| crystal | space group | case | functional | remark | result | lab value |
|---|---|---|---|---|---|---|
| PbSnSTe | Pmm2, orthorhombic | +3% biaxial strain in the (001) plane | r2SCAN meta-GGA | - | maximum first-shell Pb–neighbour separation r_max 3.210 Å; perpendicular strain ε⊥ along the (001) normal -2.373 % | - |
| WSiC2 | Pm | +1.5% uniaxial strain along [010] | GGA-PBEsol | - | calculated electronic band gap 0.00 eV | - |
| BiInO3 | C2/m | - | SevenNet-0 (machine-learned potential) | - | mean atomic volume 15.4 Å^3/atom | BiInO3 (Pna21): volume = 13.99 Å³/atom (diffraction) |
| CsGeI3 | R3m, rhombohedral | +1% biaxial strain in the (11-20) plane | r2SCAN meta-GGA | - | conduction-band effective mass 0.31 m_e | - |
| ScNbO4 | P-4m2, tetragonal | - | GW (G0W0 from PBE) | - | calculated electronic band gap 3.03 eV | ScNbO4 (monoclinic wolframite-type, P2/c): band gap = 4.8 eV (powder, UV-vis diffuse reflectance) |
| ordered In0.5Ga0.5As | P3m1, trigonal | +1.5% biaxial strain in the (11-20) plane | GGA-PBEsol | - | strain energy 4.073 meV per atom; mean in-plane normal stress in the tension-positive convention 1.778 GPa | - |
| Pt2Ni2GeSi3 | Pm | +0.8% biaxial strain in the (100) plane | GGA-PBE | - | DOS within ~0.2 eV of EF 0.363 states/eV per atom; mean in-plane normal stress in the tension-positive convention 1.851 GPa | - |
| FeS | P-62c, hexagonal | - | r²SCAN+rVV10 | - | net magnetic moment μ 1.00 μB/atom | - |
| NbP | P6_3/mmc, hexagonal | started as NiAs type | revPBE | doubtful: it includes the strain energy of another functional's geometry | ΔE (vs. I41md phase) 55.01 meV per atom | - |
| Ba3SrTaNbS9 | P3m1, trigonal | - | GGA-PBEsol | - | ΔHf -1.54 eV/atom | - |
| Cu2CoSn | Fm-3m, cubic | at 8 GPa | GGA-PBEsol | - | net magnetic moment μ 0.12 μB/atom | - |
| GaAlBi2 | P-4m2 | - | PET-OMAD-S (machine-learned potential) | - | G_Hill 19.75 GPa; VRH-averaged elastic modulus E 51.16 GPa; single-crystal elastic constant C11 72.15 GPa; single-crystal elastic constant C12 20.02 GPa; single-crystal elastic constant C13 33.05 GPa; single-crystal elastic constant C33 58.51 GPa | - |
| NiMoO3F2 | Cmcm, orthorhombic | - | PBE+U | - | lattice parameter along the a axis 3.580 Å; lattice parameter b 10.24 Å; lattice constant c 9.858 Å | - |
| beta-InSe | - | - | PBEsol+D3(BJ) | - | bulk modulus B 39 GPa | InSe (γ, R3m): bulk modulus = 24 GPa (single crystal, single-crystal XRD) |
| GeTe | - | nanosheet, +1% biaxial strain in its plane | HSE03 | - | valence band maximum below the vacuum level 4.26 eV | - |
| Bi4Ti3O12 | C2/m, monoclinic | at 8 GPa | optB88-vdW | - | calculated direct gap Eg,dir 2.689 eV | - |
| orthorhombic perovskite SrZrO3 | Pnma, orthorhombic | -0.75% uniaxial strain along [010] | rev-vdW-DF2 | - | conduction-band effective mass 0.66 m_e | - |
| AgBiO2 | P4mm, tetragonal | on the lattice of AuBiO2 | GGA-PBE | without LO-TO splitting | highest Γ-point phonon frequency 362 1/cm | - |
| Li2SnF6 | P-31m, trigonal | - | SevenNet-0 (machine-learned potential) | - | ΔHf -2.72 eV/atom | - |
| PtPd2NiGe4 | Pm | -3% biaxial strain in the (001) plane | r2SCAN meta-GGA | - | DOS within ~0.2 eV of EF 0.330 states/eV per atom; strain energy 19.68 meV per atom; mean in-plane normal stress in the tension-positive convention -6.904 GPa | - |
| BaSr2Mn2O7 | I4/mmm, tetragonal | - | PBE+U | - | mean atomic volume 13.2 Å^3/atom | - |
| Zr2S2SeTe | - | nanosheet | GGA-PBE | - | ΔHf -1.20 eV/atom | - |
| MoReSn2S8 | Pmm2 | -0.5% uniaxial strain along [001] | GGA-PBE | - | DOS within ~0.4 eV of EF 0.322 states/eV per atom | - |
| SnPb2S3 | I4/mmm, tetragonal | +0.75% uniaxial strain along [001] | GGA-PBE | - | mean transverse normal strain -0.079 % | - |